Computed values

Formula & Space group & Case & Functional & Result & experimental value \\
\hline
rutile tin dioxide & - & - & rigid-ion Morse (force field) & bulk modulus 214 GPa & bulk modulus 212.3 GPa (adiabatic) \\
La$_{2}$YScO$_{6}$ & #14 & under biaxial strain of +1.6% in the (001) plane, other dimensions fixed & GGA-PBEsol & computed band gap E$_{g}$ 4.09 eV & - \\
trigonal BaSi2 & P-3m1 & +0.75% biaxial strain in the (11-20) plane & WC & computed band gap E$_{g}$ 0.00 eV & unstrained BaSi2 (phase not stated): band gap 1.3 eV (indirect, approximate) \\
MoAu4 & I4/m & - & GGA-PBEsol & density of states within about 0.2 eV of the Fermi energy 1.122 states/eV per atom & - \\
BaYLiS3 & P21/m & - & HSE06 & computed lowest direct bandgap 2.733 eV & - \\
GaAlO3 & P2/m & - & HSE06 & computed band gap E$_{g}$ 4.17 eV & GaAlO3 (alloy, R-3c): band gap 6.45 eV (film, XPS energy-loss onset) \\
CuAgAl$_{2}$Te$_{4}$ & #40 & - & LDA & volume 28.3 Å3/atom & - \\
Cs$_{2}$IrF$_{6}$ (cesium hexafluoroiridate(IV)) & #225 & - & GGA-PBEsol & magnetization M 0.11 μ_B/atom & - \\
Mg$_{4}$TiAg$_{5}$ & #123 & - & LAK & magnetization M 0.11 μ_B/atom & - \\
SrNiCuZn & #160 & - & r²SCAN & formation energy -0.17 eV per atom & - \\
La$_{3}$PdGa$_{5}$ & #189 & - & PET-OMat-S (machine-learned potential) & lowest zone-centre optic mode frequency (negative when imaginary) 68.30 cm-1 & - \\
NbNO$_{5}$ & #129 & - & r²SCAN & formation energy -1.22 eV per atom & - \\